HSE03 predicts that AlIn2N3 (space group P3m1, no. 156) has a calculated Eg of 1.17 eV. LDA predicts that HfZrMoN3 (space group P3m1) (-1.2% biaxial strain in the (0001) plane) has a calculated Eg of 0.00 eV. PBE0@PBE predicts that N8Si3Zr3 (space group R3, no. 146) has a calculated Eg of 4.47 eV. HSE06@PBE predicts that ordered Ge0.3Si0.7 (space group Cm, no. 8) has a calculated Eg of 0.99 eV. In the lab, Ge0.3Si0.7 (alloy, amorphous) shows an optical gap of 1.5 eV (film, hydrogenated (a-SiGe:H), Tauc plot). PBEsol+D3 gives bismuth disulfide (space group C2/m, no. 12) a calculated Eg of 0.98 eV. In experiments on it, the optical gap is 1.1 eV (at an unstated temperature, by UV-Vis-NIR spectroscopy). PBE gives cubic perovskite lanthanum aluminum oxide (+1.6% biaxial strain in the (001) plane) a calculated Eg of 3.20 eV. Experimentally, unstrained LaAlO3 (perovskite) has a band gap of 5.6 eV (d-state bandgap). r2SCAN predicts that MgTa3 (space group Pm-3n, no. 223) has a calculated Eg of 0.00 eV. HSE03 predicts that ordered Cd0.5Zn0.5O (space group R3m, no. 160) has a calculated Eg of 1.17 eV. B3LYP predicts that SrFI (space group P4/nmm) has a calculated Eg of 5.94 eV. HSE06@PBE predicts that ordered Ge0.125Si0.875C (space group P3m1, no. 156) (+0.75% shear strain between [1-100] and [0001]) has a calculated Eg of 2.89 eV. PBE predicts that HfN3Zr2 (space group P21/m, no. 11) (+1% uniaxial strain along [100]) has a calculated Eg of 0.00 eV. PBE0@PBE gives SnGe4SSe4 (space group C2/m) (remark: doubtful: the step to a band edge, which was taken from another method's bands, may not hold here) a calculated Eg of 0.00 eV. PBEsol gives ZrWSi (space group P-62m) a calculated Eg of 0.00 eV. LDA gives Pt3Ru7 (space group Amm2, no. 38) (+2.4% uniaxial strain along [001], other dimensions held) a calculated Eg of 0.00 eV. PBE0@PBE predicts that niobium oxide diiodide (space group C2, no. 5) (-3% uniaxial strain along [001]) has a calculated Eg of 2.31 eV. In the lab, NbOI2 (C2) shows an optical gap of 1.74 eV (nanostructure, 100 nm, optical absorption). PBEsol predicts that Li2O5Sn2 (space group Ccc2, no. 37) (+1% uniaxial strain along [010]) has a calculated Eg of 1.88 eV. optB88-vdW predicts that AsGaInN (space group R3m, no. 160) has a calculated Eg of 0.00 eV. HSEsol gives ordered Al1.5Ga0.5O3 (space group R3, no. 146) (at 8 GPa) a calculated Eg of 7.03 eV. Measurements on Al1.5Ga0.5O3 (alloy, R-3c) find a band gap of 7.88 eV (film, XPS energy-loss onset). PBEsol predicts that a nanosheet of PtS4Zr has a calculated Eg of 0.78 eV. LDA gives CrMo3S4Se4 (space group P3m1, no. 156) (+1.6% uniaxial strain along [11-20], other dimensions held) a calculated Eg of 0.00 eV. PBEsol predicts that In8P3As2Sb3 (space group Pm) (+3% biaxial strain in the (100) plane) (remark: doubtful: the gap is so narrow that the bands may be crossed or inverted) has a calculated Eg of 0.05 eV. PBEsol gives Bi2Zn3 (space group Pn-3m, no. 224) (at 3 GPa) a calculated Eg of 0.00 eV. PBE+D3 gives cadmium pyroborate (space group P-1, no. 2) (+0.5% biaxial strain in the (010) plane) a calculated Eg of 2.46 eV. revPBE gives CdMg2O6Zn3 (space group Pmmm, no. 47) (-1.6% biaxial strain in the (001) plane) a calculated Eg of 1.22 eV. rev-vdW-DF2 predicts that BC2Hf3 (space group I4/mmm, no. 139) (at 16 GPa) has a calculated Eg of 0.00 eV. HSE06@PBE gives MgO2Pb (space group P4mm, no. 99) a calculated Eg of 2.66 eV. r2SCAN+D3(BJ) gives a sheet of Sn4Se3STe4 a calculated Eg of 0.00 eV. r2SCAN predicts that ClN2VZr (space group F222, no. 22) has a calculated Eg of 0.00 eV. HSEsol gives CaV2O6 (space group C2/m) a calculated Eg of 4.27 eV. r2SCAN0 predicts that Al6AsP3Sb2 (space group Pm, no. 6) has a calculated Eg of 2.22 eV. revPBE predicts that Nb3TiO8 (space group P-43m) has a calculated Eg of 0.00 eV. PBE gives RuCoNiAl6 (space group P3m1) a calculated Eg of 0.00 eV.